Simulation summary

Formula  Space group  System  experiment  Theory  Remark  Result
Bi2 Na1  Fd3̄m  -  -  PET-OMat-S (machine-learned potential)  without LO-TO splitting  highest Γ-point phonon frequency 82 1/cm
C1 N2 Ta6  C2/m  (001) biaxial strain, ε = +1.2%  -  r²SCAN  -  atomic volume 13.7 Å3/atom
Al1 In5 P6  Cm  +3% uniaxial deformation along [001]  -  r²SCAN  -  unit-cell edge length a 13.63 angstrom; lattice parameter b 4.079 angstrom; c 12.02 angstrom; calculated density 4.357 g/cm^3; nearest-neighbor distance averaged over all atoms 2.497 angstrom; shortest Al–neighbor distance in the first coordination shell 2.383 angstrom
Al1 Cs1 O4 Si1  C2  -  Al1 Cs1 O4 Si1 (Pna21): volume = 16.22 Å³/atom (diffraction)  LDA  -  atomic volume 15.3 Å3/atom
BaCa2Bi2  P-3m1  -  -  PET-OMat-S (machine-learned potential)  -  atomic volume 41.6 Å3/atom
Hf2NbO6  P-3m1  -  -  MACE-MPA-0 (machine-learned potential)  -  atomic volume 10.8 Å3/atom
Mo3 S5 Se3 W1  Pm  +1% uniaxial deformation along [010]  -  PET-OMat-S+D3(BJ) (machine-learned potential)  -  strain energy per atom 1.059 meV/atom; σ_uniaxial (tensile > 0) 1.795 GPa
B2 NiAl  -  -  -  r²SCAN  without LO-TO splitting  highest Γ-point phonon frequency 311 1/cm
In2 P2 Sr1  P6₃/mmc  -  -  PBEsol  doubtful: the gap is so narrow that the bands may be inverted  effective mass of electrons 0.06 m₀
VW2MoS8  P3m1  at 0.5 GPa  -  PBE+D3(BJ)  -  net magnetization 0.06 Bohr magnetons per atom
Na2MnFeO3  P212121  -  -  PBE+U  -  highest spin moment of any atom 4.510 Bohr magnetons
Bi2InSbTe6  -  sheet  -  HSE06  -  calculated minimum direct band gap 1.297 eV
Ag1 Al2 Cu1 Se4  I4̄  -  -  MACE-MPA-0+D3(BJ) (machine-learned potential)  -  atomic volume 22.8 Å3/atom
MoPt2-type CrNi₂  -  -  -  PBE  -  calculated band gap 0.00 eV
Hf1 S6 Sn1 Sr2  C2/m  under 1.5 GPa  -  HSE06@PBE  doubtful: the step to a band edge, which was taken from another method's bands, may not hold here  calculated minimum direct band gap 0.920 eV
LuGaO3  P63/mmc  +1.5% shear strain between [0001] and [11-20]  -  PBEsol  -  direction-averaged hole mass mh (harmonic mean) 1.127 m₀